Simulation summary

HSE06 predicts that an ultrathin sheet of 4H-tin(IV) sulfide in P6₃mc (3-layer) has an ionisation energy of 7.24 eV. As measured, SnS2 (P-3m1) has an ionisation energy of 6.44 eV (single crystal, 300 K, slight surface contamination, possible band bending, XPS).
PBE predicts that a (10-10)-oriented wurtzite zinc(II) oxide surface in P6₃mc (11.2-Å-thick slab) has an ionisation energy of 5.68 eV. Measurements on it find an ionisation energy of 8 eV ((10-10) face).
LAK gives a (1 1 0)-oriented cubic boron monoarsenide surface (10.1-Å-thick slab) an ionisation energy of 5.41 eV.
PBE predicts that a (1 0 0)-oriented orthorhombic lanthanum lutetium oxide surface (9.0-Å-thick slab) has an ionisation energy of 5.34 eV.
BLYP predicts that the (001) surface of rock-salt MgS in Fm-3m (12.9 Å film) has an ionisation energy of 5.08 eV.
r2SCAN predicts that a (0 0 1)-oriented GeSiO₄ surface in P2₁ (7.0-Å-thick slab) has an ionisation energy of 8.36 eV.
PBE predicts that a (0 1 0)-oriented Ga₃Al₂P₅ surface in Cm (5.7-Å-thick slab) has an ionisation energy of 5.52 eV.
PBE predicts that the (100) surface of LuInO3 in C2/m (5.8 Å film) has an ionisation energy of 6.08 eV.
rev-vdW-DF2 gives an ultrathin sheet of Sn₄S₃Se in Pm (2-layer) (remark: doubtful) an ionisation energy of 4.36 eV.
WC predicts that the (110) surface of zinc-blende GaP in F-43m (5.8 Å film) has an ionisation energy of 5.43 eV. Experiment gives it an ionisation energy of 6.01 eV ((110) face).
PBE gives a (1 1 0)-oriented beta-carborundum surface (7.7-Å-thick slab passivated with hydrogen) an ionisation energy of 5.13 eV.
PBEsol predicts that a (0 0 1)-oriented Sc₂GaN₃ surface in I4/mmm (19.7-Å-thick slab) has an ionisation energy of 3.53 eV.
PBE gives the (001) surface of rock-salt ScN in Fm-3m (6.8 Å film) an ionisation energy of 3.51 eV.
PBE0@PBE gives a (0 1 0)-oriented yttrium trifluoride surface in Pnma (6.9-Å-thick slab) an ionisation energy of 11.33 eV.
PBE0@PBE gives a (11-20)-oriented Mg₂CdZnO₄ surface in P3m1 (8.2-Å-thick slab) an ionisation energy of 7.19 eV.
vdW-DF-cx predicts that an ultrathin sheet of Sn₅S₇Se₃ in Cm (2-layer) (remark: doubtful) has an ionisation energy of 6.15 eV.